DFT results

Al3 Li1 Sb2 Sn1 in Imm2 by DD-RSH-CAM with spin-orbit coupling → calculated band gap 1.01 eV
2H-molybdenum ditelluride in P6_3/mmc by DD-r2SCANH with spin-orbit coupling → calculated band gap 1.16 eV [lab value: band gap = 0.88 eV (2H, 300 K, infrared measurement at ambient conditions)]
Ba2 F1 Hf1 O4 Rb1 in I4/mcm by G0W0 with spin-orbit coupling → calculated band gap 6.30 eV
As4 Br6 Cd1 Hg6 in Pa-3 by DFT-HSE06 → calculated band gap 2.46 eV
F6 Na1 Nb3 O5 in P6_322 by r2SCANh → calculated band gap 4.42 eV
BaRe2O8 (barium perrhenate) in Fddd by G0W0 with spin-orbit coupling → calculated band gap 6.93 eV
Cd1 Ge2 Mg1 P4 in I-4 by DFT-HSE06 → calculated band gap 2.18 eV
MoO3 (molybdenum trioxide) in P2_12_12_1 by DFT-r2SCAN → calculated band gap 2.08 eV [lab value: MoO3 (orthorhombic layer structure, Pbnm, Pnma): band gap = 3.05 eV (298 K)]
LaTiO2N (lanthanum titanium oxynitride) in Ima2 by DFT-HSE06 → calculated band gap 2.98 eV
Fe1 Ru3 Si4 in R3 by DFT-HSE06 → calculated band gap 0.51 eV
Al4GeO8 in P-4m2 by DFT-HSE06 → calculated band gap 5.75 eV
Hf2 O3 Zr1 in P-62m by DFT-HSE06 → calculated band gap 0.18 eV
O1 S4 Zn5 in I-4 by DD-RSH-CAM with spin-orbit coupling → calculated band gap 3.62 eV
Ga4 Se5 Zn1 in P3m1 by HSE06+D3 → calculated band gap 1.12 eV
Ca4MgS5 in I4/m by DFT-r2SCAN → calculated band gap 2.96 eV
rock-salt chromium nitride by DFT-r2SCAN → calculated band gap 0.28 eV
Al1 Ba1 Ge3 in I4mm by DFT-PBEsol → calculated band gap 0.00 eV
Cu1 Sc1 Sr1 Te3 in Cmcm by DFT-HSE06 → calculated band gap 0.92 eV
CuScTe2 in I-42d by HSE06+D3 → calculated band gap 1.84 eV
As5 Cd1 Cu1 Ge3 in P1 by DFT-HSE06 → calculated band gap 0.30 eV
Cd1 Rb1 Se3 Tl1 in Cc by DFT-HSE06 → calculated band gap 1.63 eV
O2 Sn1 Zn1 in Pmn2_1 by r2SCAN+rVV10 → calculated band gap 2.06 eV
wurtzite silicon carbide by GW (G0W0@r2SCAN) → calculated band gap 3.52 eV [lab value: band gap = 3.3 eV (2H, 298 K, indirect, approximate)]
Mg2GeO4 (magnesium orthogermanate) in Fd-3m by DFT-HSE06 → calculated band gap 5.25 eV [lab value: Mg2GeO4 (spinel, Fd-3m): optical gap = 5.1 eV (film, spectroscopic ellipsometry)]